Calculations on YCuSe2 (P3m1, trigonal) with LDA yield a formation energy of -0.96 eV/atom.

Calculations on FrRbAg2Te2 (P-3m1) (+2.25% shear strain between [11-20] and [1-100]) with HISS yield a calculated band gap of 1.48 eV.

Calculations on In4HgAs4Se (R3m, rhombohedral) with PET-MAD-S 1.6 (machine-learned potential) yield a shear modulus (Hill average) of 21.20 GPa, a Young's modulus (Hill average) of 56.21 GPa, an elastic constant C11 of 86.51 GPa, an elastic constant C12 of 37.98 GPa, an elastic constant C13 of 34.69 GPa and an elastic constant C33 of 95.90 GPa.

With HSE06, we obtain for B2 CuPd (Pm-3m, cubic) a density of states within about 0.4 eV of the Fermi level of 0.418 states/eV per atom.

With PBEsol, we obtain for CaSr2Se3 (P-3m1, trigonal) a lowest optical phonon at the zone centre (negative if imaginary) of 80.28 cm⁻¹, a mean electronic relative permittivity of 5.566, a mean linear thermal expansion coefficient at 300 K of 14.42 10⁻⁶/K, a thermal expansion coefficient across the c axis at 300 K of 14.50 10⁻⁶/K, a thermal expansion coefficient along the c axis at 300 K of 14.28 10⁻⁶/K and a mean Grüneisen parameter at 300 K of 1.449.

Calculations on BeHg3TeS3 (R3m) (-1.6% uniaxial strain along [1-100]) with HSE06 yield a calculated band gap of 1.19 eV.

With PBEsol, we obtain for CdUNAs (R-3m, rhombohedral) a magnetic moment of 0.25 μB/atom.

Calculations on epsilon-tantalum nitride (P-62m, hexagonal) with PET-OMat-S (machine-learned potential) yield a volume of 11.6 Å³/atom. In experiments on it, the volume is 11.34 Å³/atom (diffraction).